Simulation summary

Calculations on Sn3RuY3Ge2 in P-62m with HSE06 yield a D(E) averaged from about 0.2 eV below to about 0.2 eV above EF of 0.414 states/eV per atom.
With LDA (VWN), we obtain for TiPtGe in P4/nmm a D(E) averaged from about 0.2 eV below to about 0.2 eV above EF of 0.306 states/eV per atom.
With PBE0, we obtain for In6PSb5 in Pmm2 (remark: doubtful) a calculated band-gap energy of 0.63 eV.
With PBEsol, we obtain for CoMnTi6 in Pmmm a mean atomic volume of 14.5 Å3/atom.
Calculations on Tl5AuO2Se in P4/mmm with PBEsol (remark: without LO-TO splitting) yield a highest phonon wavenumber at q = 0 (without LO–TO splitting) of 542 cm^-1.
With PBEsol, we obtain for Na2PdS2 in Cmc21 a polycrystalline transverse sound velocity of 2.132 km/s and a Debye temperature from elastic constants of 263.3 K.
With r²SCAN, we obtain for Co3Fe2 in P3m1 (uniaxial strain ∥ [0001]: -1%) a net magnetization of 2.18 Bohr magnetons per atom.
With B3PW91, we obtain for Zn3S2Se in P6_3mc (pressure: 2 GPa) a calculated smallest valence-to-conduction band gap at the same k-point of 3.202 eV and a median optical excitation energy of 7.629 eV.
Calculations on BaRbCl3 in R-3 with evGW0@r2SCAN yield a calculated smallest valence-to-conduction band gap at the same k-point of 8.156 eV.
With HSE06, we obtain for SrS3 (strontium trisulfide) in Aea2 (+2.4% equibiaxial strain in (001), other strain components zero) a calculated smallest valence-to-conduction band gap at the same k-point of 2.226 eV, a hole conductivity effective mass (directional harmonic mean) of 0.781 m₀, a total energy per atom referenced to zero strain of 5.962 meV atom⁻¹ and a mean in-plane stress σ∥ (positive = tensile) of 1.616 GPa.
Calculations on FeErC2 in Amm2 with HSE06 yield a D(E) averaged from about 0.2 eV below to about 0.2 eV above EF of 0.251 states/eV per atom, a degree of spin polarisation around EF of -30.38 % and a maximum local spin moment of 2.971 μ_B.
With PBEsol, we obtain for TlKI2 in R-3m a Hill-averaged shear modulus GH of 6.37 GPa, an isotropic Young's modulus in the Voigt–Reuss–Hill (VRH) scheme of 16.71 GPa, an elastic stiffness constant C11 of 23.10 GPa, an elastic stiffness constant C12 of 8.21 GPa and an elastic stiffness constant C13 of 12.97 GPa.
Calculations on Co3Al4 in I4/mmm (+0.75% biaxial strain in the (001) plane) with HSE06 yield a net magnetization of 0.51 Bohr magnetons per atom.
With HSE06, we obtain for Sn3Au3CuIn2 in P3m1 a calculated band-gap energy of 0.00 eV.
Calculations on SnZn7Ba2 in P-4m2 with BLYP yield a D(E) averaged from about 0.2 eV below to about 0.2 eV above EF of 0.640 states/eV per atom.
Calculations on famatinite-type GaIn3As4 (uniaxial strain ∥ [001]: -1.5%) with HSE06 yield a calculated smallest valence-to-conduction band gap at the same k-point of 0.542 eV. Experiment gives unstrained In0.75Ga0.25As (alloy, F-43m) a band gap of 0.57 eV (12 K, band-to-band photoluminescence peak).